DFT results

ordered Hg0.5Zn0.5S in R3m, rhombohedral, biaxially strained by -2.4% in the (11-20) plane by PBE => volume 22.9 Å³ per atom
NbWS3Se in P3m1, trigonal by PBE+D3(BJ) => energy of formation -0.95 eV per atom
hexagonal Li3Sb in P63/mmc by PET-OMat-S (machine-learned potential) => volume 19.8 Å³ per atom [observed: volume = 19.88 Å³/atom (diffraction)]
ordered Ga0.5Al0.5P in R3m, rhombohedral, using the GaAlAs2 cell parameters by PET-OMat-S (machine-learned potential) => shear modulus (Hill average) 43.00 GPa, Young's modulus (Hill average) 96.45 GPa, elastic constant C11 104.5 GPa, elastic constant C12 15.03 GPa, elastic constant C13 8.41 GPa, elastic constant C33 109.5 GPa
BaPbAl4Te8 in P422, tetragonal by SevenNet-l3i5 (machine-learned potential) (remark: without LO-TO splitting) => top optical phonon 350 cm⁻¹
hexagonal Gd2O3 by PBEsol => lattice constant a 3.705 Å, lattice constant c 5.834 Å, density 8.676 g/cm³, mean distance to the nearest neighbour 2.299 Å [observed: Gd2O3 (Ia-3): density = 7.407 g/cm³ (291 K, pycnometry)]
TaReSSe3 in P3m1, trigonal by LDA => net moment 0.00 μB per atom
Ge7C in P3m1, trigonal, biaxially strained by +0.8% in the (0001) plane by PBEsol => volume 20.4 Å³ per atom
zinc-blende AlP in F-43m, on the lattice of GaP by PBE => mean electron mass 0.33 electron masses
Hf4MoTa5Si6 in P3, trigonal by PBEsol => density 11.87 g/cm³, mean distance to the nearest neighbour 2.623 Å, lattice constant a 7.617 Å, lattice constant c 5.246 Å, mean distance from the Mo site to its 8 nearest neighbours 2.646 Å
ordered Ga0.5Al0.5N in P-6m2, hexagonal by PBE => volume 10.8 Å³ per atom
Mn6SSe4Te in P3m1, on the lattice of Zn6SSe4Te by PBEsol => density of states within about 0.4 eV of the Fermi level 0.692 states/eV per atom, spin polarisation near the Fermi level -24.97 %, largest spin moment on one atom 4.121 μB
NaYbS2 in R-3m, rhombohedral by r2SCAN => lattice constant a 3.893 Å, lattice constant c 19.77 Å, density 4.996 g/cm³, mean distance to the nearest neighbour 2.741 Å, shortest distance from Na to its first shell of neighbours 2.886 Å, longest distance from Na to its first shell of neighbours 2.886 Å [observed: a = 3.901, c = 19.736 Å (diffraction)]
Nb3Sn in Pm-3m, cubic, biaxially strained by -1% in the (111) plane by PW91 => density of states within about 0.2 eV of the Fermi level 1.023 states/eV per atom, energy relative to the unstrained cell 3.266 meV/atom, mean in-plane stress, positive in tension -3.105 GPa
Mn3Ni9Ga4 in P4/mmm, tetragonal, biaxially strained by -1.6% in the (001) plane by PBE => volume 11.9 Å³ per atom
WMo3Se5Te3 in P3m1 by optB88-vdW (remark: doubtful: the gap is so narrow that the bands may be inverted) => hole mass (harmonic mean over directions) 1.295 m_e